Computed values

According to PET-OMat-S (machine-learned potential), Y2Sc2In3N7 (Imm2) has a formation enthalpy of -0.92 eV per atom.

At the r²SCAN level, Hf2ZrAl (Pmm2) shows a density of states N(E) averaged over approximately EF ± 0.4 eV of 0.854 states/eV per atom.

According to GGA-PBEsol, CuNiAl (I4mm) has a density of states N(E) averaged over approximately EF ± 0.2 eV of 0.459 states/eV per atom.

According to GGA-PBEsol, a Ta-on-Nb substitution (Ta_Nb) (6-fold site) in Nb3B2 (P4/mbm) (1 in 18) has a density of states N(E) averaged over approximately EF ± 0.4 eV of 0.322 states/eV per atom.

According to PET-OMat-S (machine-learned potential), β-tin(100) surface (I4_1/amd) (5.9 Å film) has a specific surface energy of 0.28 J m⁻². When Sn (I41/amd) is measured, the mean surface energy is 0.69 J/m².

According to PET-MAD-S 1.6 (machine-learned potential), ordered Hf0.5Zr0.5NbN2 (Pmm2) has a V/N of 11.2 Å³/atom.

At the GGA-PBEsol level, zirconium silicon telluride (ZrSiTe) (P4/nmm) shows a V/N of 20.6 Å³/atom. As measured, it has a volume of 21.58 Å³/atom (diffraction).

At the GGA-PBEsol level, scheelite lanthanum niobate(001) surface (8.6 Å film) shows a specific surface energy of 0.73 J m⁻².

At the GGA-PBEsol level, magnesium sulfide (MgS) (P6_3mc) shows a computed direct gap Eg,dir of 3.544 eV.

According to PET-OMat-S (machine-learned potential), Mn2Fe5Co (C2/m) has an aggregate shear-wave velocity VS of 3.175 km/s and a Debye temperature from elastic wave velocities of 468.5 K.

At the GGA-PBEsol level, a neutral Ag monovacancy (V_Ag) in W3Ag (Pm-3m) (32-atom cell, W-rich) shows an energy of formation of 4.27 eV.

According to LDA, Sb4Se3Te3 (Pmn21) (remark: doubtful: the gap is so narrow that the bands may be inverted) has an electron effective mass of 0.16 mₑ.